Simulation summary

sodium copper sulfide (NaCuS) in No. 62 by DFT-HSE06 => mean atomic volume 16.2 Å³ per atom
iron ruthenium silicide (FeRuSi₂) in No. 225 by DFT-r2SCAN => mean atomic volume 11.4 Å³ per atom
bandylite (CuH₄BO₄Cl) by r2SCAN+rVV10 => mean atomic volume 9.4 Å³ per atom; vs experiment: volume = 9.67 Å³/atom (diffraction)
RbCo(SeO₄)₂ in No. 147 by r2SCAN+U (remark: the magnetic order is undecided) => magnetic moment 0.33 μB per atom